First-principles data

compound; space group; case; method; remark; result; experiment
CaIn2Ni2(010) surface; C2/m, No. 12; 7.9 Å film; GGA-PBEsol; -; surface energy 1.13 J/m²; -
AuMgPdY(110) surface; F-43m, No. 216; 4.8 Å film; GGA-PBEsol; -; work function 3.24 eV; -
Co4InSe8; F-43m, No. 216; neutral In antisite on the Co site, 26-atom cell, from the pure elements; r²SCAN+rVV10; -; formation energy -0.09 eV; -
S2Sc6Se3Si; C2/m, No. 12; Ti substitutional on Sc (site 2 of 2), 1 in 18; HSE; -; density of states within about 0.4 eV of the Fermi level 0.357 states/eV per atom; -
Cl3Fe; P1, No. 1; Zn substitutional on Fe (site 1 of 2), 1 in 8; rVV10; -; "net spin moment of the cell 4.002 μB; largest spin moment on one atom 3.559 μB"; -
FeGaV2; Ama2, No. 40; neutral Fe antisite on the vanadium site (site 1 of 2), 32-atom cell, from the pure elements; GGA-PBEsol; -; formation energy 0.29 eV; -
Ir3Mn; P63/mmc, No. 194; -; r²SCAN; not the ground state; bulk modulus 253 GPa; -
Cu2I4Zn(101) surface; I-42m, No. 121; 5.3 Å film; r²SCAN+D3(BJ)-ATM; -; theoretical smallest direct gap 2.868 eV; Cu2I4Zn (I-42m): band gap = 3.1 eV (film, optical absorption)
Fe3Co8Ni2; C2/m; -; PBEsol+DMFT; -; "largest lasting moment of a d shell in the paramagnet 1.915 μB; largest instantaneous moment of a d shell 2.419 μB"; -
YScMn2CSi2; Cm; Cu substituting for Mn (site 1 of 2), 1 in 8; r²SCAN; -; substitution energy 0.65 eV; -
Sc2VFeO6; P21/c; -; r²SCAN; -; "density 4.735 g/cm³; mean distance to the nearest neighbour 1.999 Å; lattice constant a 5.043 Å; lattice constant b 5.367 Å; lattice constant c 9.097 Å; β of the conventional cell 123.5 °"; -
Ni3Ta; P63/mmc, No. 194; neutral missing Ta atom, 24-atom cell; GGA-PBEsol; -; density of states within about 0.4 eV of the Fermi level 0.494 states/eV per atom; -
AuMg4Sc5; P4/mmm, No. 123; neutral missing Sc atom (site 1 of 3), 40-atom cell, from the pure elements; GGA-PBEsol; -; formation energy 1.47 eV; -
BaMg6Zn4; P-6m2, No. 187; neutral Mg antisite on the Zn site (8-fold site), 33-atom cell; r²SCAN; -; density of states within about 0.4 eV of the Fermi level 0.388 states/eV per atom; -
Al5As3GaSb3; Cm, No. 8; neutral missing Sb atom (site 3 of 3), 24-atom cell, from the pure elements; PBEsol+D3(BJ); doubtful: it includes the strain energy of another functional's geometry; formation energy 3.42 eV; -
Cd3MgSeTe3; Amm2, No. 38; S substitutional on Se, 1 in 4; PET-OMAD-S (machine-learned potential); -; substitution energy 0.00 eV; -
Zn3Zr2(110) surface; Fdd2, No. 43; 7.7 Å film; r²SCAN+rVV10; -; surface energy 2.03 J/m²; -
BrCsF2; P63/mmc, No. 194; -; HSE; -; volume 32.2 Å³ per atom; -
AlIn3Sb4; R3m, No. 160; -; r²SCAN; -; "lattice constant a 4.571 Å; lattice constant c 89.51 Å"; -
CoP2RuSc(100) surface; I-4m2, No. 119; 3.8 Å film; r²SCAN; -; surface energy 1.83 J/m²; -
Ca2O3Sr; P-3m1, No. 164; In substitutional on Ca, 1 in 8; GGA-PBEsol; doubtful; "net spin moment of the cell 0.124 μB; largest spin moment on one atom 0.041 μB"; -
Ir2Sc3Zn(101) surface; P4/mmm, No. 123; 6.1 Å film; r²SCAN+D3(BJ)-ATM; doubtful; density of states within about 0.2 eV of the Fermi level 0.967 states/eV per atom; -
S2Te2Y3(001) surface; C2/m, No. 12; 7.2 Å film; HSE; doubtful: it includes the strain energy of another functional's geometry; surface energy 0.38 J/m²; -
Ca3Ga3Ge2Mn(10-10) surface; P-62m, No. 189; 12.0 Å film; HISS; doubtful; work function 2.93 eV; -